Task: estimate the PBE0@PBE result for a 2D sheet of ordered InSe0.5S0.5 (R3m, rhombohedral) (1 monolayer).
Answer: calculated direct band gap 3.228 eV

Task: estimate the GLLB-SC result for the ordered Mg0.25Cd0.75Se0.5Te0.5(11-20) surface (P3m1, trigonal) (film thickness 11.3 Å).
Answer: calculated direct band gap 2.507 eV

As measured, bulk GaP (F-43m) has a smallest direct gap of 2.74 eV.
Q: What does DFT (PBEsol) give for the zinc-blende gallium monophosphide(110) surface (film thickness 9.6 Å)?
A: The calculated direct band gap is 1.614 eV.

In the lab, bulk NaCl (Fm-3m) shows a band gap of 8.5 eV.
Task: estimate the HSEsol result for the rock-salt NaCl(110) surface (film thickness 9.9 Å).
Answer: calculated direct band gap 5.577 eV